Calculated properties

DFT (r2SCAN) run on AsCd2Ge2P3(30-1) slab (space group C2) finished: VBM depth below vacuum = 5.31 eV
DFT (r2SCAN) run on gallium antimonate(11-1) slab (space group P21/c) finished: VBM depth below vacuum = 8.11 eV
DFT (r2SCAN) run on Ba2Pb(11-24) slab (space group P63/mmc) finished: VBM depth below vacuum = 2.55 eV
DFT (r2SCAN) run on antiperovskite BiCa3N(110) slab finished: VBM depth below vacuum = 1.99 eV
r2SCAN+rVV10 run on AsIrS(010) slab (space group Pca21) finished: VBM depth below vacuum = 5.63 eV
r2SCAN+rVV10 run on 2H-molybdenum ditelluride(0001) slab (space group P63/mmc) finished: VBM depth below vacuum = 5.09 eV; vs lab value: ionisation energy = 4.9 eV ((0001) face, photoemission)
r2SCAN+rVV10 run on SSe5(001) slab (space group P2/c) finished: VBM depth below vacuum = 5.37 eV
DFT (r2SCAN) run on TiO2-OI (space group Pbca), (010) surface finished: VBM depth below vacuum = 8.77 eV; vs lab value: TiO2 (phase not stated): ionisation energy = 7.3 eV
DFT (r2SCAN) run on InMgNaPbSe4(110) slab (space group Imma) finished: VBM depth below vacuum = 4.98 eV
r2SCAN+rVV10 run on AsNaSSi(100) slab (space group Amm2) finished: VBM depth below vacuum = 3.83 eV
DFT (r2SCAN) run on Bi8F6Ti(20-1) slab (space group C2/m) finished: VBM depth below vacuum = 4.70 eV
DFT (r2SCAN) run on stannite-type Cu2SiTe4Zn(001) slab finished: VBM depth below vacuum = 4.66 eV
DFT (r2SCAN) run on Al6WO12 (space group R-3), (0001) surface finished: VBM depth below vacuum = 9.39 eV
DFT (r2SCAN) run on Zn2TeS (space group I-42d), (102) surface finished: VBM depth below vacuum = 5.77 eV
r2SCAN+rVV10 run on AsBi2GaTe6(0001) slab (space group R-3) finished: VBM depth below vacuum = 5.23 eV
r2SCAN+D4 run on germanium selenide(100) slab (space group Cmc21) finished: VBM depth below vacuum = 4.89 eV; vs lab value: GeSe (orthorhombic layered, Pnma): ionisation energy = 5.12 eV ((100) face, UPS)
DFT (r2SCAN) run on S5SnTm2(010) slab (space group Imm2) (remark: 4f levels left out) finished: VBM depth below vacuum = 6.90 eV
r2SCAN+rVV10 run on Te2TlTm(0001) slab (space group R-3m) (remark: 4f levels left out) finished: VBM depth below vacuum = 3.79 eV
DFT (r2SCAN) run on Al2O7Si2(11-1) slab (space group C2/c) finished: VBM depth below vacuum = 8.33 eV
DFT (r2SCAN) run on BeCo2N2 (space group Pm), (010) surface finished: VBM depth below vacuum = 4.66 eV
DFT (r2SCAN) run on Br2OSr2(010) slab (space group Ibam) finished: VBM depth below vacuum = 5.49 eV
DFT (r2SCAN) run on Al3As3BeS(010) slab (space group Pmn21) finished: VBM depth below vacuum = 5.52 eV
DFT (r2SCAN) run on La2WO6 (space group P31c), (10-10) surface finished: VBM depth below vacuum = 5.61 eV
DFT (r2SCAN) run on Be2FeSi3(110) slab (space group I4cm), NM calculation finished: VBM depth below vacuum = 4.55 eV
r2SCAN+rVV10 run on TlTmS2 (space group R-3m), (0001) surface (remark: 4f levels left out) finished: VBM depth below vacuum = 4.45 eV
DFT (r2SCAN) run on MoO6TiZn(001) slab (space group P-421m) finished: VBM depth below vacuum = 6.01 eV
r2SCAN+rVV10 run on selenium dioxide(110) slab (space group P212121) finished: VBM depth below vacuum = 7.39 eV
r2SCAN+U run on CuO4Tc(100) slab (space group I-4) finished: VBM depth below vacuum = 6.81 eV
r2SCAN+rVV10 run on CH3BO2N2(001) slab (space group P21) finished: VBM depth below vacuum = 6.72 eV
DFT (r2SCAN) run on hafnium oxide(111) slab (space group Pbcn) finished: VBM depth below vacuum = 7.00 eV
r2SCAN+rVV10 run on GeInS(0001) slab (space group P-3m1) finished: VBM depth below vacuum = 5.66 eV
DFT-PBEsol run on Ba2O4Sb(211) slab (space group I4/mmm) finished: VBM depth below vacuum = 3.79 eV